Simulation summary

Crystal	Space group	System	Theory	Remark	Result	experimental value
FrNiH	Cmcm	-	PBEsol	-	volume 23 Å3/atom	-
AuCu₄Sn	F-43m	-	vdW-DF-cx	-	electronic density of states near the Fermi level (within about 0.2 eV) 0.357 states/eV per atom	-
NaLi₃O₂	P-4m2	-	HSE06	doubtful	orientationally averaged effective hole mass (harmonic average) 1.655 m_e	-
Hf2TiSe3Te3	P3m1	-	r²SCAN+D3(BJ)	-	volume 27 Å3/atom	-
La₂S₃	P-3m1	-	PBEsol	-	volume 26 Å3/atom	La2S3 (Pnma): volume 25.78 Å³/atom (diffraction)
monoclinic As₂Se₃	P2₁/c	(010) plane strained biaxially by +2.25%, remaining dimensions unchanged	rVV10	without LO-TO splitting	highest Γ-point phonon frequency 254 cm-1	-
Hf₄PbSiAs₆	I-42m	-	PBEsol	-	elastic constant C33 227.9 GPa; elastic constant C44 28.99 GPa; VRH Poisson's ratio 0.311; longitudinal acoustic velocity (polycrystalline average) 4.263 km/s; aggregate shear-wave velocity VS 2.231 km/s; Debye temperature (elastic) 278.4 K	-
TiHfN2	R-3m	-	LDA	-	enthalpy of formation -2.2 eV atom⁻¹	-